* Mg7Sb (P-6m2), neutral Mg vacancy (site 1 of 3), 48-atom cell, Mg-rich: OFR2 (remark: doubtful: it includes the strain energy of another functional's geometry) energy of formation 0.95 eV
* Ba2Ag2Sn, (010)-cut slab, about 13 Å thick (on the ordered crystal's own axes): GGA-PBEsol a 9.022 Å, length of lattice vector b 12.15 Å, mean nearest-neighbor separation 3.018 Å, thickness between the outermost atoms 11.27 Å
* Ca4MgIn3 (R-3m), Sn_In (14-fold site), 1 in 12: GGA-PBEsol DOS near EF (about ±0.4 eV) 0.475 states/eV per atom
* Ca6Mg2N (Fm-3m), neutral V_N, 36-atom cell, from the pure elements: r2SCAN+D4 energy of formation 3.17 eV
* BaAuGa (P2_13): GGA-PBEsol lowest optical phonon frequency at Γ (imaginary shown as negative) 34.03 cm^-1
* CsPtF6, (11-20)-cut slab, about 8 Å thick (on the ordered crystal's own axes), with Cl for the outermost F: HSE computed E_gap 0.00 eV
* 1T-hafnium diselenide, La_Hf, 1 in 9: HSE06+D3(BJ) (remark: doubtful: it includes the strain energy of another functional's geometry) ΔE_sub 0.66 eV
* ilmenite-type zinc metastannate, (0001) slab, 18.7 Å film: HSE06@PBE computed minimum vertical band gap 3.544 eV; vs measured: bulk ZnSnO3 (R-3): band gap 3.7 eV (powder, optical absorption)
* LaIrAl2 (Cmcm), (001) slab, 11.0 Å film: GGA-PBEsol DOS near EF (about ±0.2 eV) 0.591 states/eV per atom
* Mg4Rh2Ag3 (P-3m1), (10-10) slab, 3.8 Å film: DFT-LDA (remark: doubtful) DOS near EF (about ±0.2 eV) 0.353 states/eV per atom
* Ag8Al3 (C2/m), (001) surface, 10.1 Å film: rev-vdW-DF2 work function φ 4.45 eV
* TaIr5 (Cmmm), (100) slab, 5.8 Å film: MS0 work function φ 5.16 eV
* BaRh2Sn (P63/mmc): vdW-DF3-opt2 DOS near EF (about ±0.2 eV) 0.686 states/eV per atom
* Cu3Sn (P6_3/mmc), (11-20) slab, 5.5 Å film: GGA-PBEsol computed E_gap 0.00 eV; vs measured: bulk Cu3Sn (Cmcm): band gap 0 eV (metallic, no gap)
* Sc2ZrO (P6_3/mmc): SevenNet-l3i5 (machine-learned potential) (remark: doubtful: it relaxed to a cell whose proportions differ from the given one's by over 8%) lowest optical phonon frequency at Γ (imaginary shown as negative) -88.49 cm^-1
* Mo2RuTe4 (P-1), (010) slab, 13.9 Å film: r²SCAN ionisation energy 4.85 eV
* Ti3Ir2Ge3 (P-62m), (10-10) surface, 18.3 Å film: DFT-LDA (remark: doubtful: it includes the strain energy of another functional's geometry) surface formation energy 2.32 J/m^2
* SrZnGa2 (Cmcm), (001) slab, 10.1 Å film: HSE (remark: doubtful: it includes the strain energy of another functional's geometry) surface formation energy 0.94 J/m^2
* Ru2CoNi2Al3 (R3m), (11-20) slab, 10.2 Å film: r2SCAN+rVV10 DOS near EF (about ±0.2 eV) 0.539 states/eV per atom, spin polarization near the Fermi level -31.07 %, maximum atom-resolved spin moment 2.226 μ_B
* Ta5MoIr6 (Cm), close pair: r2SCAN+SOC (remark: doubtful: it includes the strain energy of another functional's geometry) pair association energy (negative favors association) 0.112 eV
* ZrVSnSe6 (Cm), sheet, 2 layers: rVV10 cleavage energy 0.42 J/m^2
* yttrium(III) telluride (Fddd), Sc_Y (site 1 of 2), 1 in 16: GGA-PBEsol computed largest eigenvalue gap in the neighborhood of the Fermi level 0.318 eV, computed energy gap between occupied and unoccupied states 0.318 eV
* Ca3Pt2Rh2Ge4 (C2/m), Sn_Ge (3-fold site), 1 in 12: r2SCAN+SOC DOS near EF (about ±0.4 eV) 0.383 states/eV per atom
* CaCdPH (P6_3mc), neutral V_Cd, 32-atom cell, from the pure elements: PBEsol+D3 (remark: doubtful: it includes the strain energy of another functional's geometry) energy of formation 3.32 eV
* Cs3KS2 (P-4m2), neutral V_K, 24-atom cell: HSE total spin moment per cell 1 μ_B, maximum atom-resolved spin moment 0.108 μ_B
* Zr3Se4Te2 (C2/m): PET-MAD-S 1.6 (machine-learned potential) (remark: doubtful: it includes the strain energy of another functional's geometry) enthalpy of formation -1.41 eV per atom
* V5W4Cr (P4/mmm), (101) slab, 11.8 Å film: HSE (remark: doubtful: it includes the strain energy of another functional's geometry) surface formation energy 3.55 J/m^2
* Mg2Zn3Ga4 (Fmmm), Cu_Ga, 1 in 16: r²SCAN a 5.155 Å, length of lattice vector b 8.559 Å, c 13.80 Å, average nearest-neighbor distance at the 13-coordinate dopant site 2.916 Å, change in average atomic volume -1.523 %
* ScZr4Cu (P4/mmm), (110) slab, 4.5 Å film: HSE (remark: doubtful: it includes the strain energy of another functional's geometry) surface formation energy 1.43 J/m^2
* Sr2Fe2OS2F2 (I4/mmm), neutral O_i, 36-atom cell: r²SCAN DOS near EF (about ±0.4 eV) 0.265 states/eV per atom, spin polarization near the Fermi level -40.66 %, maximum atom-resolved spin moment 3.601 μ_B
* Ti3Rh4Au (R-3m): mBEEF DOS near EF (about ±0.4 eV) 0.685 states/eV per atom
* V2CS (R-3m): r²SCAN average volume per atom 11.4 Å³/atom